CaMgOS (P6₃mc)
functional: MACE-MPA-0 (machine-learned potential)
volume per atom: 18.4 Å³ per atom

zinc-blende CdSe (F4̄3m)
functional: DFT-LDA
volume per atom: 27.5 Å³ per atom
experiment: CdSe (P63mc): volume = 28.05 Å³/atom (diffraction)

Cu2MgGeTe4 (I-4)
functional: MACE-MPA-0+D3(BJ) (machine-learned potential)
G_H: 12.65 GPa
E_Hill: 34.86 GPa
single-crystal elastic constant C11: 56.67 GPa
single-crystal elastic constant C12: 41.45 GPa
single-crystal elastic constant C13: 43.37 GPa
single-crystal elastic constant C33: 59.48 GPa

BaPd₂O₄ (P2₁/m)
functional: GGA-PBEsol
remark: doubtful: two programs disagree under PBEsol
formation energy: -1.14 eV atom⁻¹

HfNbCrN3 (C2/m)
functional: PBEsol+DMFT
remark: not the ground state
maximum PM-phase persistent d-shell moment: 2.932 Bohr magnetons
maximum equal-time d-shell moment: 3.220 Bohr magnetons

MnFePt2Ni4 (Pmm2), +0.8% biaxial strain in the (001) plane
functional: GGA-PBEsol
longest Ni bond length in the first coordination shell: 2.662 Å
strain perpendicular to the (001) plane: -0.932 %

C₆H₂B₂Cl₂O₄ (P1̄), at a pressure of 1 GPa
functional: r²SCAN+D3(BJ)
volume per atom: 11.9 Å³ per atom
experiment: C6H2B2Cl2O4 (P-1) at ambient pressure: volume = 13.04 Å³/atom (100 K, diffraction)

W₂P₃ (C2/m)
functional: HSE
formation energy: -0.41 eV atom⁻¹

Ca₃Sc₃Ge₂TaO₁₄ (P321)
functional: HSE
computed band-gap energy: 5.97 eV

HfS2 (Pca21)
functional: TPSS
volume per atom: 19.7 Å³ per atom

Sr2Au3Ag4 (Fmmm), +0.75% uniaxial strain along [001]
functional: GGA-PBEsol
volume per atom: 21.0 Å³ per atom

TaNbN₂ (Imm2), biaxially strained by -3% in the (001) plane
functional: HSE06@PBE
remark: doubtful: the step to a band edge, which was taken from another method's bands, may not hold here
computed smallest direct gap: 1.549 eV

Sr₂Au₂PAs (P6̄m2), under uniaxial strain of +1.2% in the [112̄0] direction
functional: WC
volume per atom: 23.7 Å³ per atom

Rh₃Co (P6₃/mmc)
functional: PET-OMat-S (machine-learned potential)
volume per atom: 13.4 Å³ per atom

RbAgC₂ (P4₂/mmc), at the lattice parameters of CsAgC₂
functional: HSE
computed smallest direct gap: 3.929 eV
median energy of optical transitions: 7.809 eV

RuRh₂CoAl₄ (R3̄m)
functional: GGA-PBEsol
volume per atom: 12.7 Å³ per atom